formula & space group & case & theory & remark & result & experiment \\
\hline
GdAu6In6 & C2/m & - & PBE+U & - & formation energy per atom -0.26 eV per atom & - \\
HfZrS$_2$Se$_2$ & - & freestanding sheet, +1% biaxial strain in its plane & DFT (PBE) & - & electron affinity χ 5.23 eV & - \\
orthorhombic KYIn$_2$Sb$_2$ & Pmm2, #25 & at 3 GPa & DFT-LDA & - & V/N 25.5 Å3/atom & - \\
trigonal Ni$_5$Cu$_3$Al$_4$ & P3m1, #156 & - & DFT (PBE) & - & electronic DOS in a window of about ±0.4 eV centered on the Fermi energy 0.490 states/eV per atom & - \\
ReAu2Cl6 & R-3 & - & DFT-LDA & not the ground state; doubtful & V/N 19.9 Å3/atom & - \\
hexagonal Ir$_2$Cu$_3$Al$_3$ & P-6m2, #187 & at 6 GPa & DFT (PBEsol) & - & electronic DOS in a window of about ±0.2 eV centered on the Fermi energy 0.388 states/eV per atom & - \\
AuSbS2 & C2/c & on the lattice of AgSbS2 & DFT (PBE) & - & electron effective mass m* 0.41 m₀ & - \\
rocksalt CsI & - & - & DFT (PBE) & - & V/N 60.8 Å3/atom & CsI (Pm-3m): volume 47.62 Å³/atom (diffraction) \\
cubic perovskite PbZrO$_3$ & - & - & HSEsol & - & computed band gap E$_g$ 3.39 eV & - \\
orthorhombic Nb$_2$P$_5$ & Pnma, #62 & +0.5% biaxial strain in the (001) plane & SevenNet-0 (machine-learned potential) & - & ΔE vs. the undeformed cell 0.481 meV per atom; half-trace of the in-plane stress tensor (compression negative) 0.951 GPa & - \\
MoReS4 & - & sheet & DFT (PBE) & - & work function φ 4.46 eV & - \\
hexagonal GdAl$_3$B$_3$ & P6$_3$/mmc, #194 & - & PBE+U & - & formation energy per atom 0.06 eV per atom & - \\
tetragonal Mn$_2$Fe$_2$CoNi$_3$ & P4mm, #99 & - & PET-OMat-S (machine-learned potential) & - & V/N 11.1 Å3/atom & - \\
tetragonal Mn$_3$FeNi$_4$ & P4/mmm, #123 & +2% biaxial strain in the (001) plane & DFT (PBEsol) & - & V/N 11.7 Å3/atom & - \\
GeSSe & - & freestanding sheet & DFT (PBEsol) & - & unit-cell parameter a 3.477 angstrom; shortest S–X distance (X in the first shell) 2.431 angstrom; first-shell S bond distance (max.) 2.431 angstrom & - \\
SiSe2 & I-42d & - & HSE06+D3(BJ) & - & computed band gap E$_g$ 3.41 eV & SiSe2 (phase not stated): band gap 2.4 eV \\
rhombohedral FeAg & R-3m, #166 & +0.8% biaxial strain in the (10-10) plane & WC & - & electronic DOS in a window of about ±0.2 eV centered on the Fermi energy 0.932 states/eV per atom; mean Fermi velocity ⟨v$_F$⟩ 3.812 10⁵ m/s; spin polarization around the Fermi energy -67.91 %; largest single-site spin moment (m$_{max}$) 2.903 μB & - \\
GeBi2Sb2Te7 & P3m1 & +1.5% biaxial strain in the (0001) plane & rev-vdW-DF2 & doubtful: the gap is so narrow that the bands may be inverted & electron effective mass m* 0.12 m₀ & - \\
WO2 & - & sheet & DFT (PBE) & - & electron affinity χ 5.02 eV & - \\
hexagonal GaGeN$_2$ & P6$_3$/mmc, #194 & - & DFT (PBEsol) & - & electronic DOS in a window of about ±0.2 eV centered on the Fermi energy 0.340 states/eV per atom & - \\
WCrO6 & P4212 & - & DFT (PBEsol) & - & electronic DOS in a window of about ±0.4 eV centered on the Fermi energy 0.104 states/eV per atom & - \\
monoclinic CuZnO$_2$ & P2$_1$/m, #11 & - & HSE06 hybrid DFT & - & computed band gap E$_g$ 0.00 eV & - \\
orthorhombic KV$_2$O$_5$ & Pmmn, #59 & - & DFT (PBEsol) & - & density 3.210 g cm⁻³; average nearest-neighbor distance ⟨d$_{NN}$⟩ 1.852 angstrom; unit-cell parameter a 3.635 angstrom; cell parameter along the b axis 11.15 angstrom; lattice parameter c 5.643 angstrom; K-site bond length averaged over the 8 nearest neighbours 2.795 angstrom & - \\
monoclinic HfZr$_6$TiN$_8$ & P2/m, #10 & +3% uniaxial strain along [010] & r2SCAN meta-GGA & - & unit-cell parameter a 5.524 angstrom; cell parameter along the b axis 3.304 angstrom; lattice parameter c 10.55 angstrom; density 7.747 g cm⁻³; average nearest-neighbor distance ⟨d$_{NN}$⟩ 2.248 angstrom; shortest N–X distance (X in the first shell) 2.211 angstrom & - \\